Calculated properties

Formula	Symmetry	System	Theory	Remark	Result	measured
lithium selenoindate (LiInSe₂)	No. 166	-	GGA-PBEsol	without LO-TO splitting	ω_max(Γ) 270 1/cm	-
hexagonal hafnium diboride	-	-1.6% uniaxial strain along [0001]	r²SCAN	-	volume per atom 9.8 A^3/atom	unstrained HfB2 (P6/mmm): volume 9.90 Å³/atom (diffraction)
zinc-blende ZnS	No. 216	+2.4% biaxial strain in the (001) plane, other dimensions held	GGA-PBEsol	-	average nearest-neighbour interatomic distance 2.354 Å; shortest S–X distance (X in the first shell) 2.354 Å; largest S–ligand distance in the first coordination shell 2.354 Å	-
Heusler ScNi2Sn	Fm-3m	-	DFT-LDA	-	density of states within about 0.2 eV of the Fermi energy 0.617 states/eV per atom; mean carrier speed at the Fermi energy 3.808 10⁵ m/s; arithmetic mean of the Voigt and Reuss shear moduli 60.59 GPa; Hill Young's modulus EH 161.2 GPa; elastic stiffness c11 207.1 GPa; elastic stiffness c12 133.4 GPa	-